ScSbSTe2 (Cm, no. 8) by PBE+D3(BJ) => a-axis length 19.67 Å, lattice constant b 3.972 Å, lattice parameter c 7.039 Å, crystallographic density Dx 5.532 g/cm^3, mean nearest-neighbor separation 2.751 Å, lattice angle β of the conventional cell 97.53 °
TiHfSi3Ge (Cm, no. 8), Mo_Ti (site 1 of 2), 1/4 substitution by r2SCAN => a-axis length 7.234 Å, lattice constant b 7.253 Å, lattice parameter c 7.348 Å, average distance from the dopant site to its 10 nearest neighbors 2.694 Å, relative change in mean atomic volume -0.337 %
Mg2CdZn3O6 (P31m) by HSE06@PBE => computed energy gap 2.98 eV
Pd4Se (P-421c), (001) surface, 5.6 Å film by PET-MAD-S 1.6 (machine-learned potential) => γ_surf 1.20 J/m²
MoWSSe3 (Pmn21, no. 31) by PET-OMat-S+D3(BJ) (machine-learned potential) => lowest optical-branch frequency at the BZ center (negative for an imaginary mode) 23.89 cm⁻¹
zincblende GaSb by PBE => bulk modulus 45 GPa; vs observed: bulk modulus 57 GPa
T2-MgAl2C2 (P-3m1) by r2SCAN => a-axis length 3.370 Å, lattice parameter c 5.773 Å, crystallographic density Dx 2.993 g/cm^3, mean nearest-neighbor separation 2.099 Å, shortest interatomic distance 2.000 Å; vs observed: a = 3.377, c = 5.817 Å (298 K, diffraction)
zincblende GaAs (F-43m, no. 216) by LDA => computed energy separation between the highest filled and lowest empty states 0.160 eV